Q: What does DFT-PBEsol give for Cr2AlC MAX phase (P63/mmc)?
A: The volume is 10.8 Å3/atom.

Q: What does r2SCAN with spin-orbit coupling, self-consistent give for ThHf2Fe9 (No. 160)?
A: The self-consistent r2SCAN magnetocrystalline anisotropy constant K is 7.88 MJ/m³ and the MCA energy per magnetic atom calculated self-consistently with r²SCAN is 0.968 meV.

Task: estimate the DFT-PBEsol result for B20 MnGe.
Answer: incompressibility 142 GPa
In the lab, it shows a bulk modulus of 106 GPa (cubic B20, powder, neutron diffraction under pressure).

Task: estimate the hybrid DFT (HSE06) result for Na3FeN2 (No. 206).
Answer: calculated band-gap energy 2.13 eV